Simulation summary

- Nb₄AlC₂ in Cmcm, In at the Al position (InAl), 1 of 4 replaced: DFT (r2SCAN) lattice constant a 3.302 Å, lattice constant b 10.67 Å, lattice constant c 11.34 Å, mean distance from the doped site to its 6 nearest neighbours 2.747 Å, change in volume per atom 1.589 %
- SrPdAuAs₂ in P4/nmm: DFT (PBEsol) bulk modulus 94 GPa
- NaBa₂RuO₆, (110)-cut slab, thickness t ≈ 12 Å: DFT (r2SCAN) calculated band gap 0.00 eV
- Bi2O2ClBr in P4mm, Hf substituting for Bi (site 2 of 2), 1 in 8: DFT (LDA) substitution energy -3.61 eV
- Cs2Sb2Al2O7 in P-3m1, Ba substituting for Cs, 1 in 6: revM11 (remark: doubtful) net spin moment of the cell 1 μB
- CdGa₂SiO₆ in P3̄m1, neutral Cd-on-Ga antisite (CdGa), 40-atom simulation cell: r2SCAN+D3(BJ)-ATM net spin moment of the cell 1 μB, largest spin moment on one atom 0.227 μB
- Mg₂CdY₃Au₂Ag in Amm2: WC (remark: doubtful: it includes the strain energy of another functional's geometry) energy of mixing from Mg3Y3Au2Ag and Cd3Y3Au2Ag in the P-62m structure -10.21 meV/atom
- La4Ir2Rh in C2/m: PET-OMat-S (machine-learned potential) lowest optical phonon at the zone centre (negative if imaginary) 40.35 cm⁻¹
- YNiSn (101̄0) surface in P6̄2m, 6.2 Å thick film: r2SCAN+rVV10 work function 3.38 eV
- YPdAuIn in F4̄3m: hybrid DFT (HSE06) density of states within about 0.4 eV of the Fermi level 0.417 states/eV per atom
- ScGeO, (100)-cut slab, around 7 Å in thickness, indices relative to the ordered structure's axes, outermost Sc exchanged for Bi: DFT (r2SCAN) (remark: doubtful) work function 4.23 eV
- In₂GeSiO₇ in Cm: DFT (LDA) calculated widest gap near the Fermi level 2.354 eV, calculated gap between filled and empty levels 2.354 eV
- TiRu₄Si₃ in Pmmm: hybrid DFT (HSE06) calculated band gap 0.00 eV
- Zr₂CrN₃ (001) surface in Immm, 9.3 Å thick film: r2SCAN+rVV10 density of states within about 0.2 eV of the Fermi level 0.282 states/eV per atom, spin polarisation near the Fermi level 25.06 %, largest spin moment on one atom 2.574 μB
- VW3O8 in Immm: r2SCAN-L net magnetic moment 0.06 μB per atom
- D019 Fe₃Ga: HSE12 density of states within about 0.4 eV of the Fermi level 0.330 states/eV per atom, spin polarisation near the Fermi level -29.03 %, largest spin moment on one atom 3.178 μB [measured: Fe3Ga (Fm-3m): ordered moment 2.5 μB (for Fe)]